With WC, we obtain for SrAgOF [P4/nmm] a computed minimum direct band gap of 0.380 eV. With HSE06@PBE, we obtain for trigonal Se a computed minimum direct band gap of 1.864 eV. Experiment gives it a smallest direct gap of 1.95 eV (at an unstated temperature). With DFT-HSE06, we obtain for ZrPN3 [Amm2] a computed minimum direct band gap of 1.525 eV. With HSE06@PBE, we obtain for KInSe2 (potassium indium selenide) [I-42d] ((001) in-plane biaxial strain of +1%) a computed minimum direct band gap of 2.039 eV. As measured, KInSe2 (C2/c) has an optical gap of 2.71 eV (at an unstated temperature, from a Tauc plot of absorption, on a film). With DFT-HSE06, we obtain for LuYO2F2 [R3m] (on the lattice of SmYO2F2) a computed minimum direct band gap of 6.731 eV. Calculations on Zn3SSe2 [Imm2] with HSE06@PBE yield a computed minimum direct band gap of 2.355 eV. Calculations on Y5Al3N8 (yttrium aluminum nitride) [C2/m] with HSEsol yield a computed minimum direct band gap of 2.046 eV. With DFT-HSE06, we obtain for RbAgI2 [P-3m1] (at 1 GPa) a computed minimum direct band gap of 3.582 eV. With HSE06@PBE, we obtain for SnGeSe2 [Pmc21] (-4.5% uniaxial strain along [100], other dimensions held) a computed minimum direct band gap of 1.300 eV. Calculations on BaCaSn2O6 (barium calcium tin oxide) [Fm-3m] with DFT-PBE (remark: doubtful) yield a computed minimum direct band gap of 0.831 eV. Calculations on AsI3 [R-3] (-1.6% [1-100] uniaxial strain) with r²SCAN+D4 yield a computed minimum direct band gap of 2.421 eV. Calculations on zinc-blende GaP [F-43m] with GW (G0W0@PBE) yield a computed minimum direct band gap of 2.760 eV. In the lab, GaP (F-43m) shows a smallest direct gap of 2.8 eV. With revPBE, we obtain for Ge2As2Te5 [P-3m1] (-1% [11-20] uniaxial strain) a computed minimum direct band gap of 0.292 eV. With HSE06+D3(BJ), we obtain for cubic CsPbI3 a computed minimum direct band gap of 2.010 eV. With DFT-r2SCAN, we obtain for LiYS2 (lithium yttrium sulfide) [R-3m] a computed minimum direct band gap of 3.338 eV. Calculations on rock-salt BN with rSCAN yield a computed minimum direct band gap of 6.473 eV. In the lab, BN (hexagonal (layered), P63/mmc) shows a smallest direct gap of 6.42 eV (film, 300 K, photocurrent excitation spectroscopy). Calculations on AgHF2 [R-3m] (pressurized to 8 GPa) with GW (G0W0@PBE) yield a computed minimum direct band gap of 3.815 eV. Calculations on vacancy-ordered double perovskite Rb2SnBr6 [Fm-3m] (-2.25% biaxial strain parallel to (001), zero out-of-plane strain) with DFT-PBEsol yield a computed minimum direct band gap of 0.924 eV. Calculations on RbPt2S3 [R-3m] (on the lattice of KPt2S3) with HSE06@PBE yield a computed minimum direct band gap of 2.067 eV. With HSE06@PBE, we obtain for MgCdZn4O6 (magnesium cadmium zinc oxide) [P2/m] a computed minimum direct band gap of 2.706 eV. With DFT-PBE, we obtain for Sc2InN3 (scandium indium nitride) [C2/m] a computed minimum direct band gap of 0.996 eV. Calculations on BaSrZrTiO6 [Pmm2] with TPSS yield a computed minimum direct band gap of 2.545 eV. With HSE06@PBE, we obtain for Al3PN2 [Cmc2_1] (-4.5% [001] uniaxial strain) a computed minimum direct band gap of 3.247 eV. Calculations on Mg3ZnSe4 [R-3m] with AM05 yield a computed minimum direct band gap of 1.233 eV.